hexagonal TiWSi (space group P-62m)
functional: PBEsol
cell volume per atom: 14.8 Å^3/atom

TiTaSiGe (space group Pmmm), -2% biaxial strain in the (001) plane
functional: PBEsol
cell volume per atom: 15.1 Å^3/atom

monoclinic Si₆Ge₅C (space group Cm)
functional: PBEsol
cell volume per atom: 19.1 Å^3/atom

19H-carborundum, -1% isotropic strain within the (10-10) plane
functional: PBE
cell volume per atom: 10.4 Å^3/atom
expt.: unstrained SiC (P3m1): volume = 10.34 Å³/atom (diffraction)